Simulation summary

HSE06@PBE gives CdMgF₄ (space group No. 65) (+1% biaxial strain parallel to (001)) a calculated smallest direct gap of 6.474 eV.

PBE predicts that BaSrTi₂O₆ (BST50) (space group No. 99) (-1.6% biaxial strain parallel to (001)) has a calculated smallest direct gap of 1.942 eV. In experiments on BaSrTi2O6 (alloy, Pm-3m), the smallest direct gap is 3.96 eV (film, optical transmittance).

r2SCAN gives MgHgS₂ (space group No. 156) (under uniaxial strain of -2% in the [0001] direction) a calculated smallest direct gap of 1.189 eV.

PBE gives GaIn₂PAs₂ (space group No. 8) (under uniaxial strain of +0.5% in the [001] direction) (remark: doubtful: the gap is so narrow that the bands may be crossed or inverted) a calculated smallest direct gap of 0.132 eV.

PBEsol predicts that SiC₂ (silicon dicarbide) (space group No. 164) (+1% biaxial strain parallel to (0001)) has a calculated smallest direct gap of 2.139 eV.

HSE06@PBE predicts that CuAu-ordered GaAlN₂ (+1% biaxial strain parallel to (001)) has a calculated smallest direct gap of 4.124 eV.

HSE06 gives AlBN₂ (space group No. 187) (at p = 1 GPa) a calculated smallest direct gap of 3.551 eV.

HSE06@PBE predicts that h-boron nitride (under uniaxial strain of -2% in the [11̄00] direction) has a calculated smallest direct gap of 4.908 eV. In experiments on BN (hexagonal (layered), P63/mmc), the smallest direct gap is 6.42 eV (film, 300 K, photocurrent excitation spectroscopy).